AMSET without the carriers' screening of phonons (r2SCAN's bands fitted to HSE06's, with spin-orbit coupling) gives Mg3Cd5Se16 (space group P1) (temperature: 600, bands: hse06, carriers: holes, doping: 19) a μh (AMSET, 600 K) of 13 cm²/(V s), an AMSET-calculated p-type mobility at 600 K along the axis with the second-highest mobility of 12 cm²/(V s), a fraction of hole scattering due to polar phonons in the pure crystal at 600 K of 98 %, a polar optical phonon scattering rate of holes in the pure crystal at 600 K of 196.6 per ps, a μh (p = 10¹⁹ cm⁻³, 600 K, AMSET) of 12 cm²/(V s) and an electrical conductivity σ computed with AMSET for 10¹⁹ cm⁻³ hole doping at 600 K of 20 S/cm.

DFT-r2SCAN gives orthorhombic Na1 O4 Pt1 Rh1 (space group #59) a mass density of 7.05 g/cm^3 and an E_coh of 4.43 eV atom⁻¹.

DFT-r2SCAN predicts that monoclinic Cs3 Ge2 Pb2 Rb1 (space group #5) has a modulus of elasticity in shear of 4 GPa and a modulus of elasticity in tension of 11 GPa.

DFT-HSE06 predicts that tetragonal Ge2 Li2 Sc1 Y1 (space group #115) has a computed Eg of 0.94 eV.

DFT-r2SCAN predicts that tetragonal Au1 Mg1 Sb1 (space group #120) has a mass density of 8.59 g/cm^3, an E_coh of 2.91 eV atom⁻¹ and a Fermi-level density of states of 0.042 per eV per atom.

DFT-HSE06 gives trigonal Be1 Mg1 Mo3 O8 (space group #156) a total magnetic moment per atom of 0.00 μB/atom.

Measurements on AlO(OH) (Pmn21) find a shear modulus of 145.2 GPa (single crystal, Brillouin scattering). DFT-PBEsol gives rhombohedral aluminum oxyhydroxide (space group #160) a modulus of elasticity in shear of 74 GPa and a modulus of elasticity in tension of 187 GPa.

DFT-HSE06 predicts that rhombohedral As2 Ca1 Ga1 O2 Y1 Zn1 (space group #160) has an electron Fermi-surface complexity factor calculated with the HSE06 hybrid functional of 6, a HSE06 electron effective mass along the lightest direction of 0.10 m_0, a min[E_CB2(k) − E_CB1(k)] for k near the CBM (HSE06) of 1.07 eV, an assured electron complexity factor (HSE06) of 6, an assured m*_DOS,e (HSE06) of 0.47 m_0 and a minimum vertical separation between the two lowest conduction bands near the CBM (HSE06, up to 5 eV) of 1.07 eV.

r2SCAN+rVV10, from the optical spectrum predicts that trigonal In7 S7 Se2 (space group #156) has a plasma frequency of the conduction electrons of 2.17 eV.

DFT-PBEsol predicts that cubic Au2 Si1 (space group #225) has a B0 of 140 GPa.

r2SCAN+U gives Ba6Sr4Mg2Ga2OsTa2W3O30 (space group Immm) a static dielectric constant ε0 of 30.9.

r2SCAN+rVV10 predicts that LiZr4S7 (space group R3m) has a degree of current spin polarization (negative when minority-spin dominated) of 0.00 %, a Fermi velocity (RMS average) of 5.61 10⁵ m/s, a lowest Drude plasma frequency in any crystal direction of 0.06 eV, a resistivity × mean free path (ρλ) of 28.5 10⁻¹⁶ Ω m², a ρ × λ (best axis) of 19.0 10⁻¹⁶ Ω m² and an a-axis plasma frequency of 3.90 eV.

evGW0 from r2SCAN predicts that hexagonal K1 Nb1 S2 (space group #194) has a minimum direct band gap (evGW0) of 1.81 eV.

DFT-r2SCAN gives cubic Mg1 N4 Ti3 (space group #221) a smallest principal plasma frequency ħω_p of 5.62 eV, a principal plasma energy ratio ħω_p,mid/ħω_p,max of 1, a solar-weighted absorptance of a planar surface of 48 %, a visible light transmission (VLT) at 200 nm film thickness of 4 %, a localized surface plasmon resonance quality factor −ε1/ε2 at 555 nm of 0.00 and a reflectivity at 555 nm of 19 %.

optB86b-vdW predicts that BiInS2 (space group P21/m) has an atomic volume of 26.2 A^3/atom.

r2SCAN+U gives monoclinic Ir1 O9 V3 (space group #15) a total magnetic moment per atom of 0.00 μB/atom.

Boltzmann equation in the hybrid HSE06 gives triclinic Ba4 N4 Zr1 (space group #2) (temperature: 300) an average κL at 300 K (HSE06, BTE) of 1.07 W m⁻¹ K⁻¹, a lattice thermal conductivity along the least conductive direction at 300 K (BTE, HSE06) of 0.94 W m⁻¹ K⁻¹, a ratio of maximum to minimum directional lattice thermal conductivity at 300 K from the Boltzmann transport equation with HSE06 of 1.36, a mode-averaged relative phonon linewidth ⟨Γ/ω⟩ (HSE06 + BTE, 300 K) of 7.20 % and a κC/(κP + κC) at 300 K (phonon BTE, HSE06) of 38.43 %.

r2SCAN+rVV10 gives orthorhombic Al2 Cd1 N4 Si1 (space group #62) a mass density of 4.60 g/cm^3, a formation energy with respect to competing phases of 50 meV atom⁻¹ and an E_coh of 5.29 eV atom⁻¹.

DFT-r2SCAN gives orthorhombic Er2 S5 Sn1 (space group #44) (remark: 4f moments left out) a total magnetic moment per atom of 0.00 μB/atom.

r2SCAN with the gap of HSE06, with independent particles gives triclinic Ba4 Ge2 Li1 N5 O1 (space group #2) a film extinction coefficient at 193 nm of 1.14 and a real part of the film's complex refractive index at 193 nm of 2.21.

DFT-r2SCAN gives Mg3PN (space group Pm-3m) an atomic volume of 14.3 A^3/atom.

r2SCAN+U gives tetragonal Mg6 O8 V1 Zn1 (space group #123) a modulus of elasticity in shear of 121 GPa and a modulus of elasticity in tension of 295 GPa.

DFT-r2SCAN predicts that the (0001) surface of LiTi6C5O2 (space group R-3m) has a specific surface energy of 0.97 J/m².

r2SCAN+U, harmonic predicts that triclinic Cu8 Mg1 O16 Y3 (space group #1) (element: Mg) has an RMS displacement of Mg along one axis at 298 K (r2SCAN+U) of 0.102 Å.